MEAM (force field) predicts that rock-salt TiC (Fm-3m) (+1.5% biaxial strain in the (001) plane, other dimensions held) has a lowest ω$_{opt}$(Γ) (< 0 if imaginary) of 684.7 1/cm.
PBEsol gives hexagonal lanthanum oxide (P-3m1) (at 9 GPa) a lowest ω$_{opt}$(Γ) (< 0 if imaginary) of 116.2 1/cm and a one-third of the trace of the high-frequency dielectric tensor of 5.006. In the lab, La2O3 (P-3m1) at ambient pressure shows an electronic permittivity of 4 (refractive index squared).
PBEsol predicts that lithium bismuthate (R-3c) (in the LiNbO$_{3}$ lattice) has a lowest ω$_{opt}$(Γ) (< 0 if imaginary) of -260.2 1/cm.
Tersoff (force field) predicts that SiGe (P1) (at 2.5 GPa) (remark: doubtful: it relaxed to a cell whose proportions differ from the given one's by over 8%) has a lowest ω$_{opt}$(Γ) (< 0 if imaginary) of 116.3 1/cm.
PBEsol gives GaAlN$_{2}$ (gallium aluminum nitride) (Pmc2$_{1}$) (-2% axial strain in the [010] direction) a lowest ω$_{opt}$(Γ) (< 0 if imaginary) of 142.5 1/cm, a one-third of the trace of the high-frequency dielectric tensor of 5.148 and an orientationally averaged refractive index in the long-wavelength limit of 2.269. In experiments on Al0.5Ga0.5N (alloy, P63mc), the electronic permittivity is 4.4 (film, in the basal plane, infrared ellipsometry).
SevenNet-l3i5 (machine-learned potential) gives LaYAl2O6 (P4/mmm) (+0.8% uniaxial strain along [001]) a lowest ω$_{opt}$(Γ) (< 0 if imaginary) of -167.5 1/cm.
GFN1-xTB (tight binding) gives NiSi2 (Fm-3m) (-2.4% uniaxial strain along [001]) a lowest ω$_{opt}$(Γ) (< 0 if imaginary) of 166.2 1/cm.
PET-OMat-S (machine-learned potential) predicts that W$_{2}$Ni intermetallic (Fm-3m) has a lowest ω$_{opt}$(Γ) (< 0 if imaginary) of 127.1 1/cm.
PBE predicts that LaBeSbO (P4/nmm) has a lowest ω$_{opt}$(Γ) (< 0 if imaginary) of 32.38 1/cm.
SevenNet-0 (machine-learned potential) predicts that BaCaV$_{2}$O$_{6}$ (barium calcium vanadium oxide) (P4/mmm) has a lowest ω$_{opt}$(Γ) (< 0 if imaginary) of -53.26 1/cm.
r2SCAN predicts that a 2D slab of WSeTe has a lowest ω$_{opt}$(Γ) (< 0 if imaginary) of 140.9 1/cm.
PET-OMAD-S (machine-learned potential) gives Na$_{6}$PBi (P-6m2) a lowest ω$_{opt}$(Γ) (< 0 if imaginary) of 55.56 1/cm.
PET-OMat-S (machine-learned potential) predicts that Ga$_{2}$AlAs$_{3}$ (gallium aluminum arsenide) (Imm2) (in the Ga$_{2}$AlP$_{3}$ lattice) has a lowest ω$_{opt}$(Γ) (< 0 if imaginary) of 58.84 1/cm.
rigid-ion Morse (force field) predicts that 2H delafossite copper aluminum oxide has a lowest ω$_{opt}$(Γ) (< 0 if imaginary) of -83.24 1/cm.
PBEsol gives Mg2TiSiO6 (Cm) a lowest ω$_{opt}$(Γ) (< 0 if imaginary) of 115.0 1/cm, a one-third of the trace of the high-frequency dielectric tensor of 3.472 and an orientationally averaged refractive index in the long-wavelength limit of 1.863.
rev-vdW-DF2 predicts that HfTiS$_{4}$ (hafnium titanium sulfide) (P-3m1) has a lowest ω$_{opt}$(Γ) (< 0 if imaginary) of 32.77 1/cm.